Calculated properties

Sr2CuZn in R3m
functional: MACE-MPA-0 (machine-learned potential)
bulk modulus: 20 GPa

AlIr2Sn2 in P-3m1
functional: MACE-MPA-0 (machine-learned potential)
bulk modulus: 156 GPa

LaSeF in P-6m2
functional: DFT (LDA)
bulk modulus: 96 GPa

PdTe2 in P-3m1
functional: DFT-PBEsol
bulk modulus: 70 GPa
experiment: bulk modulus 59 GPa (trigonal layered CdI2-type, powder, 300 K, high-pressure XRD)

trigonal Mo3AlCN in P-3m1, #164
functional: PET-OMAD-S (machine-learned potential)
remark: doubtful: it relaxed to a cell whose proportions differ from the given one's by over 8%
bulk modulus: 212 GPa

monoclinic Cu2ScAlCl8 in C2, #5
functional: PET-OMat-S (machine-learned potential)
bulk modulus: 6 GPa

Nb4V3WAl4 in P2/m
functional: MACE-MPA-0 (machine-learned potential)
bulk modulus: 140 GPa

cubic Sr2TiGeO6 in Fm-3m, #225
functional: DFT (LDA)
bulk modulus: 206 GPa

rhombohedral Na2TlInF6 in R3, #146
functional: SevenNet-0 (machine-learned potential)
bulk modulus: 29 GPa

Co2Ni4In2BC in I4/mmm
functional: SevenNet-l3i5 (machine-learned potential)
bulk modulus: 148 GPa

NaLaTi2O6 in R3
functional: DFT-HSE06
bulk modulus: 145 GPa

tetragonal Hf3Ir2Cu in P4/mmm, #123
functional: SevenNet-l3i5 (machine-learned potential)
remark: doubtful: it relaxed to a cell whose proportions differ from the given one's by over 8%
bulk modulus: 167 GPa